Computed values

Compound, Symmetry, System, Theory, Remark, Result, lab value
AgGa7, Fm-3m, "neutral Ag-site vacancy, supercell of 32 atoms, under gallium-rich conditions", r2SCAN, doubtful: it includes the strain energy of another functional's geometry, defect formation energy 0.80 eV, -
Y2Sb, I4/mmm, -, r2SCAN, -, density of states within about 0.2 eV of the Fermi level 1.121 states/eV per atom, -
LaRhP, I41md, -, r²SCAN+SOC, -, energy of formation -1.40 eV/atom, -
Fe8Co2Ni5Pt, Fmm2, near configuration, r²SCAN+rVV10, doubtful: it includes the strain energy of another functional's geometry, interaction energy of the pair (negative for attraction) 0.033 eV, -
Au8Ge, I4/mmm, "neutral Ge on the Au site (next to 11 Au and 1 Ge), supercell of 27 atoms, under germanium-rich conditions", BEEF-vdW, doubtful: it includes the strain energy of another functional's geometry, defect formation energy 0.34 eV, -
RbNa2SbO4(100) surface, I-42m, slab thickness = 5.9 Å, r²SCAN+D3(BJ)-ATM, -, surface energy 0.61 J/m2, -
Ti3MoC4, I4/mmm, "(100) surface, 6.4 Å film", PBEsol, -, surface energy 1.68 J/m2, -
Mg4HfZr3Rh4Ga4, P-43m, -, PET-OMat-S (machine-learned potential), -, bulk modulus 114 GPa, -
Ni5Al3, Cmmm, -, r2SCAN, -, density of states within about 0.4 eV of the Fermi level 0.440 states/eV per atom, -
ZrNbTe4, C2/m, "neutral Zr-site vacancy, supercell of 36 atoms", r²SCAN+D3(BJ), -, mean outward shift of the defect site's first shell of neighbours -0.090 Å; largest shift of a host atom 0.113 Å, -
NbTi5C6, C2/m, "(010) surface, 9.2 Å film", r2SCAN, -, surface energy 3.78 J/m2, -
BaAgBiS3, P21/m, "neutral Ba on the Bi site, supercell of 24 atoms", HSE06, -, computed gap between filled and empty levels 0.000 eV, -
Nb3Bi, Pm-3n, "Ag at the Bi position, on 1 of 8 sublattice sites", r2SCAN, -, substitution energy 1.69 eV, -
HfSb2, P4/nmm, "neutral Sb-site vacancy (5-fold site), supercell of 24 atoms, under antimony-rich conditions", PET-OMat-S (machine-learned potential), -, defect formation energy 2.33 eV, -
Nb4CrN5(100) surface, I4/m, slab thickness = 6.9 Å, PBEsol, -, surface energy 1.77 J/m2, -
Ag2AsS3(010) surface, Imm2, slab thickness = 11.4 Å, HSE06, doubtful: it includes the strain energy of another functional's geometry, surface energy 0.18 J/m2, -
Ti4Ag2Al9Fe, Cm, far pair, EAM (force field), -, interaction energy of the pair (negative for attraction) 0.136 eV, -
PtNiAuGa, P4mm, -, HSE12s, -, computed band gap 0.00 eV, -
Ba2AuS2Br, R-3m, -, GAM, -, mean electron mass 0.60 m_e, -
Mg2Pd9In, P4/mmm, "neutral In on the Pd site (site 4 of 4), supercell of 24 atoms", r²SCAN+SOC, -, density of states within about 0.4 eV of the Fermi level 0.644 states/eV per atom, -
MgAgCu(001) surface, P4/nmm, slab thickness = 10.0 Å, r²SCAN+SOC, -, density of states within about 0.2 eV of the Fermi level 0.350 states/eV per atom, -
ordered Zr0.5Ti0.5Ni2, Cmmm, -, PBEsol, -, volume 13.0 Å³/atom, -
Ta2O5, Cmmm, "C at the O position (site 1 of 3), on 1 of 20 sublattice sites", r2SCAN, -, lattice constant a 3.842 Å; lattice constant b 13.03 Å; lattice constant c 3.868 Å; mean distance from the doped site to its 2 nearest neighbours 2.090 Å; change in volume per atom 0.186 %, -
RuBiO4(001) surface, P21/c, slab thickness = 3.7 Å, HSE06, doubtful: it includes the strain energy of another functional's geometry, surface energy 0.40 J/m2, -
ordered MoSe0.5Te1.5, Pm, "ultrathin sheet, 3-layer slab", HSE06+D3(BJ), -, computed band gap 0.00 eV, -
Ga2Al2BP5, Cm, -, HSE06, -, onset of strong absorption (10 per μm) 3.926 eV; reflectance at 589 nm 26.12 %; refractive index at 589 nm 3.091; extinction coefficient at 589 nm 0.003; refractive index at 193 nm 2.253; extinction coefficient at 193 nm 3.251, -
V4WIr5(110) surface, P4/mmm, slab thickness = 5.8 Å, HSE06, -, computed band gap 0.00 eV, -
scheelite-type ScVO4, I41/a, -, LDA, -, computed widest gap near the Fermi level 2.372 eV; computed gap between filled and empty levels 2.372 eV, "ScVO4 (I41/amd): optical gap 3.49 eV (77 K, lowest band of the luminescence excitation spectrum)"
V3Ir, Fm-3m, "neutral Ir vacancy, 32-atom cell, V-rich", r2SCAN, -, defect formation energy 2.84 eV, -
MgCrF6, P312, "neutral F-site vacancy, supercell of 24 atoms", r2SCAN, -, net spin moment of the cell 7 μB; largest spin moment on one atom 2.181 μB, -
Rh3Pt7, C2/m, "(100) surface, 20.6 Å film", r2SCAN, -, mean distance to the nearest neighbour 2.698 Å; distance between the film's outermost nuclei 19.03 Å; shortest distance between two atoms 2.633 Å, -
Pd2Ag2Al(110) surface, I4/mmm, slab thickness = 6.1 Å, r2SCAN, -, surface energy 1.28 J/m2, -